At the HSE06+D3(BJ) level, C12H8AgN5O3 (C2, #5) (1 GPa) shows a computed band gap of 3.20 eV.

At the PBEsol level, PbCdSn2Te4 (P2/m) shows a modulus of rigidity (Hill average) of 21.70 GPa, an E_Hill of 56.57 GPa, a ν_VRH of 0.303, a polycrystalline longitudinal sound velocity of 3.260 km/s, a speed of sound (shear waves, polycrystal) of 1.733 km/s and a Debye temperature from elastic constants of 184.2 K.

According to HISS, MnNbSe3 (P21/m) has a computed band gap of 0.00 eV.

According to PET-OMat-S (machine-learned potential), FeCoPd (Pnma) has an average volume per atom of 12.2 A^3/atom.

According to PET-MAD-S 1.6 (machine-learned potential), Li2TcF6 (P-3m1, #164) has a frequency of the lowest Γ-point optical mode (negative values denote imaginary frequencies) of -36.24 cm^-1.

At the HSE06 level, YSc2SnC (P4/mmm, #123) shows an electronic density of states near the Fermi level (within about 0.2 eV) of 0.414 states/eV per atom, a modulus of rigidity (Hill average) of 81.58 GPa, an E_Hill of 192.7 GPa, an elastic constant C11 of 221.5 GPa, an elastic constant C12 of 53.94 GPa and an elastic constant C13 of 34.88 GPa.

According to r²SCAN, Sr2SnO4 (P21/c) (+1.6% uniaxial strain along [010]) has a strain energy of 1.556 meV per atom and a σ_uniaxial (tensile > 0) of 2.001 GPa.

According to PET-OMat-S (machine-learned potential), strontium dioxide (Pnma, #62) (+1% (010) biaxial strain) has an average volume per atom of 18.0 A^3/atom. In the lab, unstrained SrO2 (I4/mmm) shows a volume of 13.76 Å³/atom (diffraction).

According to r2SCAN+D3(BJ), Ti2Pt3S4Se6 (P3m1, #156) (4 GPa) has an electronic density of states near the Fermi level (within about 0.4 eV) of 0.315 states/eV per atom.

At the HSE06 level, Zr4Nb5 (P-3m1, #164) shows an average volume per atom of 20.0 A^3/atom.

According to HSE06, MgCd2Te3 (C2, #5) (+1.5% shear, axes [100] and [010]) has a computed minimum direct band gap of 1.593 eV.

According to OFR2, Ag5Pd3Al (Imm2, #44) (-1.2% (010) biaxial strain) has an electronic density of states near the Fermi level (within about 0.2 eV) of 0.286 states/eV per atom.

At the HSE06+D3 level, CdSbO2F (P2_1/m, #11) shows an a of 5.394 angstrom, a b of 3.930 angstrom, a lattice constant c of 7.456 angstrom, a crystallographic density D_x of 6.051 g/cc, a ⟨d_NN⟩ of 2.058 angstrom and a lattice angle β of the conventional cell of 98.05 °.

At the SevenNet-0 (machine-learned potential) level, LiHF2 (R-3m) shows a ΔE_f of -2.30 eV per atom. In the lab, it shows a formation enthalpy of -942.5 kJ/mol (298.15 K, National Bureau of Standards evaluation of thermochemical data).

At the optB88-vdW level, CoFePdNi (P2/m) (remark: doubtful: it includes the strain energy of another functional's geometry) shows a ΔE_f of 0.05 eV per atom.

At the SevenNet-l3i5 (machine-learned potential) level, MnRhP (P-62m, #189) shows an elastic constant C44 of 16.38 GPa, a ν_VRH of 0.418, a polycrystalline longitudinal sound velocity of 5.426 km/s, a speed of sound (shear waves, polycrystal) of 2.035 km/s and a Debye temperature from elastic constants of 294.6 K.

At the HSE06 level, Ba3PbO4 (Amm2, #38) shows a ΔE_f of -2.25 eV per atom.

According to HSE06+D3(BJ), C6F6 (P21/c) has a computed minimum direct band gap of 4.828 eV.

According to HSE06, CsIBr6 (P-1, #2) (initialized in the P1 phase) (remark: doubtful: it relaxed to a cell whose proportions differ from the given one's by over 8%) has a computed minimum direct band gap of 3.125 eV.

According to MACE-MPA-0 (machine-learned potential), CuSn2Sb3 (Cm, #8) (remark: without LO-TO splitting) has a highest optical phonon frequency at Γ of 187 cm^-1.

According to LDA, FeN3O3Br (P6_3mc, #186) (3 GPa) (remark: doubtful) has a hole effective mass m_h* harmonically averaged over directions of 2.016 mₑ.

At the PET-OMat-S (machine-learned potential) level, V2MnRu3 (P4/mmm, #123) (remark: not the ground state) shows an elastic constant C44 of 94.54 GPa, a ν_VRH of 0.312, a polycrystalline longitudinal sound velocity of 5.757 km/s, a speed of sound (shear waves, polycrystal) of 3.009 km/s and a Debye temperature from elastic constants of 418.9 K.

According to r²SCAN, In4GaSb2As3 (Cm, #8) (+0.5% (100) biaxial strain) has a maximum first-shell bond length around antimony of 2.834 angstrom and a strain perpendicular to the (100) plane of -0.317 %.

According to HSE12s, La2TiN2Te2 (I4/mmm, #139) has a computed band gap of 0.51 eV.